We ran rev-vdW-DF2 on a sheet of orthorhombic GeS (Pnma) (1 layer) and found that its direction-averaged hole mass m$_{h}$ (harmonic mean) is 0.327 m_e.
When RuO$_{2}$ (P4$_{2}$/mnm) is calculated with DFT (PBE), the E$_{form}$ is -1.0 eV atom⁻¹. In the lab, it shows a formation enthalpy of -305.1 kJ/mol (298 K, Kubaschewski thermochemical tables).
We ran DFT (LDA) on a (11$\bar{2}$0)-oriented surface of NbTaC (P3m1) (6.3 Å thick layer) and found that its E$_{vac}$ − E$_{F}$ is 3.8 eV.
When MgF$_{2}$ (Pa$\bar{3}$) is calculated with PBE0@PBE, the theoretical energy gap is 9.7 eV. Measurements on MgF2 (P42/mnm) find a band gap of 12.4 eV (reflectance).
When BaTiO3 (Pm-3m) is calculated with PBE0, the theoretical largest energy gap near the Fermi level is 4.052 eV and the theoretical energy gap between occupied and unoccupied states is 4.052 eV. Experiment gives it a band gap of 3.41 eV (thermal gap from high-temperature equilibrium conductivity (above 600 C), conductivity minimum vs PO2).
When Bi substituting for Te in Au3TaS2Te2 (Cmm2) (under -0.8% of biaxial strain in the (010) plane (on the ordered crystal's own axes), 12.5% Bi) is calculated with DFT (LDA), the theoretical largest energy gap near the Fermi level is 0.497 eV and the theoretical energy gap between occupied and unoccupied states is 0.000 eV.
When a sheet of Sn2AsBr (Pmn21) (2 layers) is calculated with hybrid DFT (HSE06), the theoretical energy gap is 0.8 eV.
We ran DFT (PBE) on the (111) surface of L12 PtFe3 (Pm-3m) (4.3 Å film) and found that its net magnetic moment μ is 2.3 Bohr magnetons per atom.
When TiCuAl4 (I4/mmm) is calculated with PET-OMAD-S (machine-learned potential), the E$_{form}$ is 0.0 eV atom⁻¹.
When Si$_{3}$GeC$_{2}$O$_{2}$S$_{2}$ (P1) is calculated with DFT (PBE), the atomic volume is 17 Å³ per atom.
When a (11$\bar{2}$0)-oriented surface of Ta$_{2}$CSe (P$\bar{6}$m2) (7.9 Å thick layer) is calculated with DFT (PBE), the E$_{surf}$ is 1.6 J/m^2.
We ran AM05 on YZrCo$_{6}$B$_{4}$ (P6/mmm) and found that its density of states N(E) averaged over approximately E$_{F}$ ± 0.4 eV is 0.546 states/eV per atom.
We ran vdW-DF2 on a neutral S vacancy in a sheet of GaS (36-atom cell) and found that its ionization potential (IP) is 5.9 eV.
When a (001)-oriented surface of Na$_{4}$IrO$_{4}$ (I4/m) (9.4 Å thick layer) is calculated with DFT (PBEsol), the E$_{surf}$ is 0.5 J/m^2.
When a neutral Si interstitial in Ti3Ta3C4Si2 (P3m1) (48-atom cell) is calculated with DFT (PBE), the density of states N(E) averaged over approximately E$_{F}$ ± 0.4 eV is 0.395 states/eV per atom.
When a (11$\bar{2}$0)-oriented surface of KCaCO$_{3}$F (P$\bar{6}$m2) (5.2 Å thick layer) is calculated with HSE06@PBE, the theoretical lowest direct bandgap is 5.525 eV.
When Bi substituting for Se (site 3 of 5) in Pt$_{4}$Se$_{5}$Te$_{3}$ (P3m1) (dopant: Bi, 6.67%) is calculated with PBE+D3(BJ), the density of states N(E) averaged over approximately E$_{F}$ ± 0.4 eV is 0.318 states/eV per atom.
We ran PBE+D3(BJ) on a two-dimensional crystal of PdTa$_{2}$Se$_{5}$ (Cmcm) (2-layer stack) and found that its E$_{vac}$ − E$_{F}$ is 5.0 eV.
When V$_{5}$S$_{4}$ (I4/m) is calculated with DFT (r2SCAN), the unit-cell parameter a is 8.929 Å and the lattice parameter c is 3.168 Å. In experiments on it, a = 8.988, c = 3.224 Å (diffraction).
When Zr2GeSiO8 (Cmm2) is calculated with DFT (LDA), the theoretical largest energy gap near the Fermi level is 2.253 eV and the theoretical energy gap between occupied and unoccupied states is 2.253 eV.
We ran DFT (PBE) on a (0001)-oriented surface of C40 TaSi$_{2}$ (P6$_{4}$22) (10.9 Å thick layer) and found that its E$_{vac}$ − E$_{F}$ is 4.2 eV. In experiments on TaSi2 (P6222), the work function is 4.71 eV (298 K).
We ran MACE-MPA-0+D3(BJ) (machine-learned potential) on Cd$_{3}$Hg$_{2}$S$_{4}$Se (R3m) and found that its E$_{form}$ is -0.5 eV atom⁻¹.
We ran DFT (r2SCAN) on Sb substituting for Mg in chalcopyrite MgSiN2 (I-42d) (1 in 10) and found that its unit-cell parameter a is 4.653 Å, its lattice parameter c is 8.004 Å, its average of the 4 shortest interatomic distances from the doping site is 2.337 Å and its volumetric strain based on volume per atom is 2.758 %.
We ran DFT (PBEsol) on a (010)-oriented surface of SnGeSb$_{2}$Se$_{2}$Te$_{3}$ (Cm) (11.8 Å thick layer) and found that its mean nearest-neighbor separation is 2.712 Å, its z$_{max}$ − z$_{min}$ of the slab's atomic positions is 9.641 Å and its minimum distance between any two atoms is 2.571 Å.